According to MVS, tetragonal cobalt tantalum silicide Co2TaSi2 in I4/mmm, no. 139 has a density of electronic states g(E) within roughly 0.2 eV on either side of the Fermi level of 0.503 states/eV per atom.

At the PBEsol level, cubic tin germanide SnGe in F-43m, no. 216 shows a density of electronic states g(E) within roughly 0.2 eV on either side of the Fermi level of 0.043 states/eV per atom, a shear modulus (VRH average) of 31.15 GPa, a Young's modulus E in the Hill approximation of 78.20 GPa, a C11 of 83.06 GPa, a C12 of 38.32 GPa and a C44 of 38.89 GPa.

According to PBEsol, monoclinic Ti4C2SnPb in P2/m, no. 10 has a theoretical E_gap of 0.00 eV.

At the GFN1-xTB (tight binding) level, rhombohedral gallium aluminum indium nitride Ga4AlInN6 in R3, no. 146 (biaxially strained by +2% in the (11-20) plane) shows a mean atomic volume of 13.8 Å³ per atom.

At the PBEsol level, an ultrathin sheet of BiOCl (bismuth chloride oxide) shows a formation energy from the elements of -1.32 eV/atom.

According to WC, tetragonal Co2FeNi3 intermetallic in P4/mmm, no. 123 has a density of electronic states g(E) within roughly 0.2 eV on either side of the Fermi level of 0.997 states/eV per atom, a spin polarization near the Fermi level of -64.13 % and a maximum spin magnetic moment on a single atom of 2.493 μB.

According to rev-vdW-DF2, Sb2OS2 in C2/m (remark: doubtful) has a me* of 0.37 m_0.

At the MS0 level, monoclinic GeH2Br2 (dibromogermane) in C2/m, no. 12 (remark: doubtful) shows a hole conductivity effective mass (directional harmonic mean) of 1.728 m_0.

At the PBEsol level, tetragonal MnFePd2 intermetallic in I4/mmm, no. 139 (in the TiFePd2 lattice) shows an incompressibility of 158 GPa.

According to LDA, cubic Xe (xenon) in Im-3m, no. 229 has an absorption edge at α = 10 μm⁻¹ of 6.729 eV, a reflectance (589 nm) of 7.491 %, an index of refraction at 589 nm of 1.754, a 589 nm extinction coefficient of 0.000, an index of refraction at 193 nm of 2.257 and a 193 nm extinction coefficient of 0.119. Experimentally, Xe (solid, Fm-3m) has a refractive index of 1.49 (at 488 nm, 60 K).

According to PBEsol, tetragonal Ga5P2AsSb2 in I-4m2, no. 119 (biaxially strained by -3% in the (001) plane, cell otherwise fixed) has a hole conductivity effective mass (directional harmonic mean) of 0.120 m_0, an energy difference ΔE with respect to the unstrained lattice of 22.61 meV per atom and a mean in-plane stress σ∥ (positive = tensile) of -5.252 GPa.

At the HSE06 level, MnRh2SeO8 in P2/m shows a theoretical E_gap of 0.00 eV.

According to PET-OMat-S (machine-learned potential), In6GaN7 in R3 (+1.2% uniaxial strain along [1-100]) has a mean atomic volume of 15.5 Å³ per atom.

At the LDA level, rhombohedral niobium tin sulfide NbSn2S6 in R-3, no. 148 shows a theoretical E_gap of 0.00 eV.

At the r²SCAN level, monoclinic Ta7Nb intermetallic in C2/m, no. 12 shows a mean Nb-site bond distance (CN = 8) of 2.851 Å.

According to r²SCAN, orthorhombic Ti2Pt3 intermetallic in Cmcm, no. 63 (uniaxially strained by +0.8% along [001]) has an a of 14.17 Å, a unit cell dimension b of 4.738 Å, a length of lattice vector c of 4.671 Å, a density of 14.42 g cm⁻³, an average nearest-neighbor distance of 2.637 Å and a shortest center-to-vertex distance in the Pt coordination polyhedron of 2.614 Å.

According to r²SCAN, Eu2STe in P4/mmm has a mean atomic volume of 30.4 Å³ per atom.

According to SevenNet-0 (machine-learned potential), hexagonal LuNi5 intermetallic in P6/mmm, no. 191 has a formation energy from the elements of -0.35 eV/atom.

At the PBEsol level, VTa2NiSi4 in Pmm2 (at 3 GPa) shows an a of 3.277 Å, a unit cell dimension b of 7.418 Å, a length of lattice vector c of 4.498 Å, a density of 8.867 g cm⁻³, an average nearest-neighbor distance of 2.467 Å and a mean V-site bond distance (CN = 10) of 2.632 Å.

At the HSE06 level, tetragonal cesium tantalum selenide Cs3TaSe4 in I-42m, no. 121 shows a mean atomic volume of 51.4 Å³ per atom.

At the HSE12 level, BaSnV2O8 in P-3m1 shows a theoretical E_gap of 5.32 eV.

According to PBEsol, Ru7Pt in Fmm2 (+2% uniaxial strain along [010]) has a mean atomic volume of 13.7 Å³ per atom.

According to PBEsol, hexagonal ZnS (zinc sulphide) in P63mc, no. 186 has a mean atomic volume of 19.2 Å³ per atom. In the lab, it shows a volume of 19.78 Å³/atom (16-layer polytype, diffraction).

At the r2SCAN-L level, orthorhombic Pd2Ni intermetallic in Pnma, no. 62 (spin-restricted) shows a theoretical E_gap of 0.00 eV.

According to PBEsol, monoclinic Zn3Si2GeP6 in C2, no. 5 has a mean atomic volume of 19.0 Å³ per atom.

According to PET-OMat-S (machine-learned potential), cubic VRu3 intermetallic in Pm-3m, no. 221 has a polycrystalline P-wave velocity of 6.268 km/s, a vt (polycrystal) of 3.365 km/s and a ΘD (elastic) of 467.3 K.

According to GLLB-SC, orthorhombic niobium molybdenum oxide Nb2MoO8 in Cmm2, no. 35 has a theoretical E_gap of 2.95 eV.

According to LDA, Pb2CdBi2 in I4/mmm has a mean atomic volume of 33.7 Å³ per atom.

At the PET-OMat-S (machine-learned potential) level, rhombohedral BaAgAl2 intermetallic in R-3m, no. 166 shows a mean atomic volume of 27.3 Å³ per atom.

At the PBEsol level, orthorhombic zirconium boride Zr2B3 in Cmcm, no. 63 (ε = +2% along [001], all other strain components zero) shows a density of electronic states g(E) within roughly 0.2 eV on either side of the Fermi level of 0.402 states/eV per atom, an energy difference ΔE with respect to the unstrained lattice of 6.890 meV per atom and a tension-positive uniaxial stress of 9.599 GPa.

According to GW (G0W0@r2SCAN), huanzalaite (magnesium tungstate) (biaxially strained by +1% in the (001) plane) has a theoretical lowest direct bandgap of 5.433 eV. In the lab, unstrained MgWO4 (P2/c) shows a band gap of 4.95 eV (77 K, excitation threshold of thermally stimulated luminescence).

At the BEEF-vdW level, orthorhombic RhNiAgIn3 intermetallic in Amm2, no. 38 (biaxially strained by +2% in the (001) plane) shows a density of electronic states g(E) within roughly 0.2 eV on either side of the Fermi level of 0.488 states/eV per atom and a mean in-plane stress σ∥ (positive = tensile) of 2.512 GPa.